Calculated properties

Calculations on CaNb5VO16 (Amm2) with PBE+U yield a net magnetization of 0.0 μB per atom.
With DFT (PBEsol), we obtain for rhombohedral BaLa₂HfO₆ (R32) an enthalpy of formation of -3.1 eV atom⁻¹.
Calculations on orthorhombic SnSiO₄ (Cmmm) with hybrid DFT (HSE06) yield a calculated smallest direct gap of 3.694 eV.
Calculations on tetragonal Sr₂RuZrO₆ (I4/m) with MACE-MPA-0 (machine-learned potential) (remark: without LO-TO splitting) yield a highest phonon wavenumber at q = 0 (without LO–TO splitting) of 720 1/cm.
Calculations on Y2Mn2O7 (Fd-3m) with SCAN yield a net magnetization of 0.5 μB per atom. Experiment gives it a saturation moment per atom of 0.4818 μB (powder, 5 K, magnetization versus field).
Calculations on Cd3BeS3Se (R3m) (+4.5% shear strain between [1-100] and [11-20]) with WC yield a calculated band-gap energy of 1.3 eV.
Calculations on tetragonal CaCuO₂ (P4/mmm) with DFT (PBE) yield an average volume per atom of 12 A^3/atom.
Calculations on orthorhombic TaCrMo₂P₄ (Pmm2) with DFT (r2SCAN) yield a density of 7.991 g/cc, a mean NN distance of 2.424 angstrom, a cell parameter a of 3.167 angstrom, a lattice constant b of 3.227 angstrom, a unit-cell edge length c of 11.16 angstrom and a Cr-site bond length averaged over the 6 nearest neighbours of 2.384 angstrom.